Computed values

Calculations on Ga2AlInO6 (R3) with AM05 yield a me* of 0.26 m_e.
Calculations on a neutral Al monovacancy (site 1 of 2) in Al4TaNb3O16 (Immm) (24-atom cell) with LAK yield a net spin magnetization integrated over the cell of 3 Bohr magnetons and a largest single-site spin moment (m_max) of 0.443 Bohr magnetons.
Calculations on the (11-20) surface of δ′-NbN (P63/mmc) (8.9 Å film) with PBE yield an E_vac − EF of 3.87 eV. Experiment gives NbN (phase not stated) a work function of 3.92 eV.
Calculations on TlBiSSe (C2/m) with PBE yield an average volume per atom of 29.1 A^3/atom.
With PBE+D3(BJ), we obtain for BiNbCl8 (P2) a length of lattice vector a of 6.204 Å, a cell length b of 7.595 Å, a unit cell dimension c of 6.464 Å, a crystallographic density Dx of 3.378 g/cm3, an average nearest-neighbor distance of 2.399 Å and a mean nearest-neighbour (NN) distance of bismuth for a coordination number of 6 of 2.775 Å.
With PBEsol, we obtain for the (0001) surface plane of hexagonal close-packed Zn (7.2 Å film) an electronic density of states near the Fermi level (within about 0.2 eV) of 0.221 states/eV per atom.
Calculations on the (010) surface plane of ordered Hf0.5Ti0.5N (Pmmn) (8.7 Å film) with PET-OMAD-S (machine-learned potential) yield a surface energy γ of 1.36 J/m².
With Stillinger-Weber (force field), we obtain for the (10-10) surface of Hg2SSe (P63mc) (11.3 Å film) a surface energy γ of 0.50 J/m².
Calculations on the (100) surface of SnSiO4 (Pmn21) (5.9 Å film) with PBE+D3(BJ) (remark: doubtful: it includes the strain energy of another functional's geometry) yield a surface energy γ of 1.11 J/m².
Calculations on the (0001) surface of VGe2 (P6222) (6.6 Å film) with PBEsol yield an E_vac − EF of 4.35 eV.
Calculations on TlSe-type TlS with optB86b-vdW yield an average volume per atom of 26.0 A^3/atom. When it is measured, the volume is 25.76 Å³/atom (diffraction).
Calculations on a neutral Ti-on-Nb antisite in Ti2TaNbC4 (R3m) (32-atom cell, from the pure elements) with PBEsol yield an E_f of -0.76 eV.
Calculations on the (001) surface plane of FeSb2 (Pnnm) (7.8 Å film) with PBEsol (remark: doubtful) yield an E_vac − EF of 4.36 eV.
Calculations on the (110) surface of Heusler Co2FeGe (Fm-3m) (6.0 Å film) with LDA yield an electronic density of states near the Fermi level (within about 0.2 eV) of 0.779 states/eV per atom, an electron spin polarization in an energy window around EF of -23.87 % and a largest single-site spin moment (m_max) of 2.898 Bohr magnetons.
With PBE+U, we obtain for the (11-20) surface plane of CuZnO2 (P3m1) (4.8 Å film) an electronic density of states near the Fermi level (within about 0.2 eV) of 0.636 states/eV per atom.
Calculations on TiMo2Si6 (C222) with r2SCAN yield an electronic density of states near the Fermi level (within about 0.2 eV) of 0.338 states/eV per atom.